Computed values

CaZnSi2N4 [I-4] was studied in r²SCAN, where its volume equals 11 Å³ per atom. Within vdW-DF3-opt2, WPtNi2 [I-4m2] is found to have a volume of 13 Å³ per atom. K2AgSb [Cmcm] (under uniaxial strain of -1.5% in the [100] direction) was studied in LDA, where its volume equals 31 Å³ per atom. In the lab, unstrained K2AgSb (C2221) shows a volume of 33.97 Å³/atom (diffraction). Within r²SCAN, Rb2InBiIBr5 [P1] is found to have a volume of 41 Å³ per atom. Within HISS, GaBiO4 [Cmmm] is found to have a volume of 11 Å³ per atom. Within SevenNet-0 (machine-learned potential), CaLaIr2 [Fm-3m] is found to have a volume of 22 Å³ per atom. Within r²SCAN, Zr4Cr [R-3m] is found to have a volume of 21 Å³ per atom. NaBaAgSnS4 [I-4] (pressure: 2 GPa) was studied in PBEsol, where its volume equals 24 Å³ per atom. Within SevenNet-0 (machine-learned potential), BaIrGe [P4/nmm] (ε_biax = -3% in the (001) plane) is found to have a volume of 29 Å³ per atom. Rb2Ag2SeTe [P-6m2] was studied in LDA, where its volume equals 29 Å³ per atom. Within r²SCAN, orthorhombic SnS [Pnma] (pressure: 3 GPa) is found to have a volume of 23 Å³ per atom. When SnS (Pnma) at ambient pressure is measured, the volume is 24.19 Å³/atom (diffraction). YPdCu4 [R3m] was studied in r²SCAN, where its volume equals 15 Å³ per atom. awaruite (Ni3Fe) was studied in r²SCAN, where its volume equals 11 Å³ per atom. When it is measured, the volume is 11.14 Å³/atom (diffraction). Within PET-OMAD-S (machine-learned potential), Cd4Hg4S7Se [P3m1] is found to have a volume of 25 Å³ per atom. Within PBEsol, Zr3Ta6B2C [C2/m] is found to have a volume of 16 Å³ per atom. Within LDA, In2Al5P3As4 [R3m] (under uniaxial strain of -1.5% in the [0001] direction) is found to have a volume of 23 Å³ per atom. Within PBEsol, Al3AsSb2 [I-4m2] (under uniaxial strain of +3% in the [001] direction) is found to have a volume of 27 Å³ per atom. Within r²SCAN, WC-type ZrTe (under uniaxial strain of -1.5% in the [11-20] direction) is found to have a volume of 24 Å³ per atom. As measured, unstrained ZrTe (P-6m2) has a volume of 23.63 Å³/atom (diffraction). CoAsO4 [C2/m] (at 4 GPa) was studied in MACE-MPA-0+D3(BJ) (machine-learned potential), where its volume equals 10 Å³ per atom. Within r²SCAN, SrGaAlS4 [P4/nbm] is found to have a volume of 24 Å³ per atom. Sn7Se5Te2 [R-3m] was studied in PET-MAD-S 1.6 (machine-learned potential), where its volume equals 29 Å³ per atom. Within r²SCAN, InGa2NAs2 [Cm] is found to have a volume of 20 Å³ per atom. Within PBEsol, Ge5Si [P3m1] (under uniaxial strain of +1.6% in the [0001] direction) is found to have a volume of 22 Å³ per atom. AgIn2GaF6 [P-3m1] was studied in PET-MAD-S 1.6 (machine-learned potential), where its volume equals 19 Å³ per atom.